Compound; Symmetry; Case; Theory; Remark; Highest phonon wavenumber at q = 0 (without LO–TO splitting) [cm⁻¹]; experiment
spinel cadmium indium oxide; Fd-3m, cubic; -; r²SCAN; without LO-TO splitting; 602; -
LiZnSbO4; I-4; -; PBEsol; without LO-TO splitting; 718; -
ordered ZnSe0.625Te0.375; P3m1, trigonal; -; Stillinger-Weber (force field); without LO-TO splitting; 324; -
Sc2HfCu; P4/mmm, tetragonal; +1% uniaxial strain along [001]; PBEsol; without LO-TO splitting; 192; -
MgFePt2; P4/mmm; -; SevenNet-l3i5 (machine-learned potential); "doubtful: it relaxed to a cell whose proportions differ from the given one's by over 8%; without LO-TO splitting"; 341; -
NiPdAg4; Pmmm, orthorhombic; -; PBEsol; without LO-TO splitting; 205; -
Mo2Si3C5; R3m, rhombohedral; +2% biaxial strain in the (0001) plane; r²SCAN; without LO-TO splitting; 836; -
ordered ZnTe0.5Se0.5; Cm, monoclinic; +0.8% biaxial strain in the (001) plane; r²SCAN; without LO-TO splitting; 233; -
HfCuGa; P-6m2, hexagonal; -; PBEsol; without LO-TO splitting; 259; -
Y2SiMoO8; I-4; -1.2% biaxial strain in the (001) plane; r2SCAN+D3(BJ)-ATM; without LO-TO splitting; 911; -
BiSb3P4S4; P1; -; MACE-MPA-0+D3(BJ) (machine-learned potential); without LO-TO splitting; 415; -
PdIn2SnBi; P3m1; on the lattice of CuIn2SnBi; HSE06; "doubtful: a control may not isolate what it is meant to, or may not be quite as described; without LO-TO splitting"; 163; -
Zr3N2; R-3m; -; PBEsol; without LO-TO splitting; 491; -
SrZnB2O5; C2, monoclinic; -; PBEsol; without LO-TO splitting; 1342; -
Y6BiO12; R-3, rhombohedral; -; MACE-MPA-0 (machine-learned potential); without LO-TO splitting; 601; -
CsK2Na2H5; C2/m; -; r²SCAN; without LO-TO splitting; 802; -
AgCuSi; F-43m; -; PBEsol; without LO-TO splitting; 293; -
Hf2RuZn; Fm-3m; -; SevenNet-l3i5 (machine-learned potential); without LO-TO splitting; 106; -
MgY2F8; C2/m, monoclinic; -; r²SCAN; without LO-TO splitting; 606; -
V8Ir; I4/mmm, tetragonal; -; r²SCAN; without LO-TO splitting; 345; -
CoAuIn; Imma; -; r²SCAN; without LO-TO splitting; 261; -
In3GaAs3Sb; Pm; +0.75% uniaxial strain along [001]; r²SCAN; without LO-TO splitting; 223; -
K4ZnSb2; R-3m, rhombohedral; +2% biaxial strain in the (10-10) plane, other dimensions held; HSE06; without LO-TO splitting; 269; -
La2BiSb2; Immm, orthorhombic; -; MACE-MPA-0 (machine-learned potential); without LO-TO splitting; 118; -
ordered Mg0.5Hg0.5O; C2/c, monoclinic; -; r²SCAN; without LO-TO splitting; 639; -
AgGaSe2O8; C2/m, monoclinic; -; MACE-MPA-0 (machine-learned potential); without LO-TO splitting; 843; -
Ga4BSb5; Imm2, orthorhombic; -; r²SCAN; without LO-TO splitting; 528; -
MgIn2HfO6; R3, rhombohedral; -4.5% uniaxial strain along [11-20], other dimensions held; PBEsol; without LO-TO splitting; 695; -
ordered Sn0.375Ge0.625; R3m, rhombohedral; -; PBEsol; without LO-TO splitting; 264; -
cubic barium silicide; -; +1.5% uniaxial strain along [001]; PBEsol; without LO-TO splitting; 367; BaSi2 (orthorhombic, Pnma): highest zone-centre phonon = 486 cm⁻¹ (film, Raman microscopy)
ordered Sn0.1Ge0.3Si0.6; Imm2, orthorhombic; +3% biaxial strain in the (100) plane; r²SCAN; "doubtful: differences from other cells or methods may come from unequal k-meshes, smearings or other settings; without LO-TO splitting"; 460; -
In2Al4P5As; P3m1, trigonal; -; PET-OMAD-S (machine-learned potential); without LO-TO splitting; 451; -